First-principles data

intermetallic NiPt [R-3m, rhombohedral] / PBEsol / magnetic moment 0.51 μ_B/atom; vs measured: Ni0.5Pt0.5 (alloy, Fm-3m): saturation moment per atom = 0.22 μB (average moment per atom)
W3TaS6Se2 [Imm2] / rev-vdW-DF2 / formation energy from the elements -0.96 eV/atom